Simulation summary

[optPBE-vdW] SrCrO₂ in P4/mmm, +2% biaxial strain parallel to (100), zero out-of-plane strain: maximum spin magnetic moment on a single atom = 3.124 μ_B, strain energy per atom = 7.564 meV/atom, mean in-plane normal stress in the tension-positive convention = 4.508 GPa
[HSE12s] AlNiO₃ in R3c, constrained to the TiNiO₃ lattice: maximum spin magnetic moment on a single atom = 1.526 μ_B
[r2SCAN] MgMnO3 in Cmcm, on the lattice of MgVO3: maximum spin magnetic moment on a single atom = 2.617 μ_B; vs experiment: unstrained MgMnO3 (R-3): ordered moment 2.527 μB (for Mn, 3 K, powder neutron diffraction)
[HSE06] wolframite nickel tungsten oxide, ↑↑ spin arrangement: maximum spin magnetic moment on a single atom = 1.698 μ_B; vs experiment: NiWO4 (P2/c): ordered moment 2.25 μB (for Ni, by neutron diffraction, on a single crystal)
[LAK] AuCuFe₂O₄ in P-6m2, (0001) in-plane biaxial strain of -1.2%: maximum spin magnetic moment on a single atom = 4.130 μ_B
[HLE16] Y₃CoInS₇ in P6₃: maximum spin magnetic moment on a single atom = 2.231 μ_B
[AM05] Mg₄VO₅ in I4/m, ↑↑ spin arrangement: maximum spin magnetic moment on a single atom = 2.115 μ_B
[HSE06] CoNiZnO₄ in Imma, constrained to the CoPdZnO₄ lattice: maximum spin magnetic moment on a single atom = 0.963 μ_B
[LAK] BaSrFeSbO₆ in F-43m: maximum spin magnetic moment on a single atom = 4.164 μ_B
[HSE06+D3(BJ)] ErSeI in Pmmn, (001) in-plane biaxial strain of +1% (remark: not the ground state): maximum spin magnetic moment on a single atom = 2.999 μ_B
[LDA] Cu₂CrGaO₄ in P-3m1, ↑↑ spin arrangement: maximum spin magnetic moment on a single atom = 2.644 μ_B
[r2SCAN] BaNiO₂ in P3₁21: maximum spin magnetic moment on a single atom = 1.585 μ_B
[HSEsol] Fe₆Al₂PN in C2/m: maximum spin magnetic moment on a single atom = 3.152 μ_B
[r2SCAN+rVV10] IrSi₄O₁₀ in P4/ncc, constrained to the CoSi₄O₁₀ lattice: maximum spin magnetic moment on a single atom = 1.457 μ_B
[PBEsol+U] NaCoRhF₆ in P312, constrained to the AgCoRhF₆ lattice: maximum spin magnetic moment on a single atom = 2.725 μ_B
[M06-SX] Ba₃Fe₂GeO₉ in P-3m1, constrained to the Ba₃Fe₂SnO₉ lattice: maximum spin magnetic moment on a single atom = 3.985 μ_B
[LDA] WNi7 in Fm-3m, +1.6% uniaxial strain along [111] (remark: doubtful): maximum spin magnetic moment on a single atom = 0.000 μ_B
[PBEsol] Ba2CePuO6 in Fm-3m: maximum spin magnetic moment on a single atom = 3.355 μ_B
[vdW-DF-cx] C₁₀H₂₄N₂NiO₆ in C2: maximum spin magnetic moment on a single atom = 1.572 μ_B
[r2SCAN] TlFeSi₃O₈ in P-1: maximum spin magnetic moment on a single atom = 4.090 μ_B
[r2SCAN] ZnCoO₂ in Pmmm: maximum spin magnetic moment on a single atom = 2.545 μ_B
[HSE06] Zr₄FeN₂ in Cmcm, in the ferromagnetic phase (remark: doubtful): maximum spin magnetic moment on a single atom = 2.205 μ_B
[HSE06] NaTbO₂ in I4₁/amd: maximum spin magnetic moment on a single atom = 5.882 μ_B
[SCAN] TlMnBr₃ in Pm-3m, constrained to the TlMnCl₃ lattice: maximum spin magnetic moment on a single atom = 4.300 μ_B
[PBEsol] Gd2Ti2O7 in C2/m: maximum spin magnetic moment on a single atom = 6.775 μ_B; vs experiment: Gd2Ti2O7 (Fd-3m): ordered moment 6.7 μB (for Gd, give or take 0.1, the largest, on the ordered three quarters of sites, at 0.03 K, by neutron diffraction, on a powder)
[TASK] CsRbMgCrH₆ in P3m1, spins antiparallel between neighbouring (10-11) planes: maximum spin magnetic moment on a single atom = 2.135 μ_B
[PBEsol+SOC] GdTlS₂ in R-3m: maximum spin magnetic moment on a single atom = 6.729 μ_B, magnitude of the largest atomic orbital magnetic moment = 0.036 μ_B
[TASK] LiCoCl₃ in Cmc2₁, spins antiparallel between neighbouring (001) planes: maximum spin magnetic moment on a single atom = 2.568 μ_B
[HSE06] Tl2MnSnTe4 in I-42m, +1% biaxial strain in the (001) plane: maximum spin magnetic moment on a single atom = 4.482 μ_B
[rVV10] C12H14MnN4O14 in P-1, at 1.5 GPa: maximum spin magnetic moment on a single atom = 3.283 μ_B
[optPBE-vdW] CsK₂Cr₃Te₆ in C2/m, spins antiparallel between neighbouring (001) planes: maximum spin magnetic moment on a single atom = 3.117 μ_B
[OFR2] hexagonal uranous-uranic oxide, P-62m starting geometry: maximum spin magnetic moment on a single atom = 0.720 μ_B